Computed values

Task: estimate the LDA result for Sr2HfGeO6 (space group Fm-3m) (at a pressure of 5 GPa).
Answer: volume 11.7 Å³ per atom

Q: What does rev-vdW-DF2 give for InBNAs (space group P3m1)?
A: The volume is 14.9 Å³ per atom.

Q: What does r2SCAN+D3(BJ) give for 2H-AlN?
A: The volume is 10.4 Å³ per atom.
Experiment gives it a volume of 10.43 Å³/atom (diffraction).

Q: What does PET-OMAD-S+D3(BJ) (machine-learned potential) give for Rb2TeCl3Br3 (space group R3m)?
A: The volume is 29.7 Å³ per atom.

Task: estimate the MACE-MPA-0 (machine-learned potential) result for FeIr3Sn4 (space group R3) (+0.8% biaxial strain in the (0001) plane) (remark: not the ground state).
Answer: volume 17.4 Å³ per atom

Q: What does SevenNet-l3i5 (machine-learned potential) give for Cu3CSe (space group Pmmm)?
A: The volume is 14.0 Å³ per atom.

Task: estimate the GGA-PBE result for Al2AsP (space group P-4m2) (-1% [110] uniaxial strain).
Answer: volume 22.1 Å³ per atom

Q: What does GGA-PBE give for Ni2OTe (space group P21/m)?
A: The volume is 14.4 Å³ per atom.

Q: What does rev-vdW-DF2 give for Ge2Sb2S5 (space group P-3m1)?
A: The volume is 22.3 Å³ per atom.

Q: What does GGA-PBEsol give for MgGeN2 (space group P3m1)?
A: The volume is 12.0 Å³ per atom.

Task: estimate the PBEsol+D3(BJ) result for PbSi2C3 (space group Imm2) (+2.4% [010] uniaxial strain).
Answer: volume 12.5 Å³ per atom

Q: What does CHGNet 0.3.0 (machine-learned potential) give for ZnNi2O4 (space group Fd-3m) ((111) plane strained biaxially by +2%)?
A: The volume is 10.6 Å³ per atom.

Q: What does WC give for Cu2SnS3 (space group Cc) ((001) plane strained biaxially by +1.2%)?
A: The volume is 20.1 Å³ per atom.
In experiments on unstrained Cu2SnS3 (Cc), the volume is 20.11 Å³/atom (diffraction).

Task: estimate the GGA-PBEsol result for Zn4Te3Se (space group Pm-3m).
Answer: volume 21.7 Å³ per atom

Q: What does LAK give for fcc Au?
A: The volume is 19.2 Å³ per atom.
In the lab, it shows a volume of 16.88 Å³/atom (293 K, diffraction).

Task: estimate the MACE-MPA-0 (machine-learned potential) result for ZrPbGeSiO8 (space group P2).
Answer: volume 11.1 Å³ per atom